Formula	Space group	Case	Functional	Result	experiment
LiPdGaCl6	P-31c	germanium-on-gallium substitution (GeGa), substituted fraction x = 1/4	vdW-DF	density of states within about 0.4 eV of the Fermi level 0.467 states/eV per atom	-
TiCo	P4/mmm	-	DFT (PBE)	density of states within about 0.4 eV of the Fermi level 0.945 states/eV per atom; spin polarisation near the Fermi level 28.50 %; shear modulus (Hill average) 68.90 GPa; Young's modulus (Hill average) 181.6 GPa; largest spin moment on one atom 0.916 μB; Poisson's ratio (Hill average) 0.318	TiCo (Pm-3m): shear modulus = 54 GPa, Young's modulus = 143 GPa
Ba2TaSnO6	P4/mmm	-	DFT (PBEsol)	density of states within about 0.4 eV of the Fermi level 0.168 states/eV per atom; shear modulus (Hill average) 79.94 GPa; Young's modulus (Hill average) 200.5 GPa; elastic constant C11 301.8 GPa; elastic constant C12 83.05 GPa; elastic constant C13 65.47 GPa	-
La2Mg17	R-3m	Ba substituting for La, 1 in 4	DFT (PBEsol)	density of states within about 0.4 eV of the Fermi level 0.477 states/eV per atom	-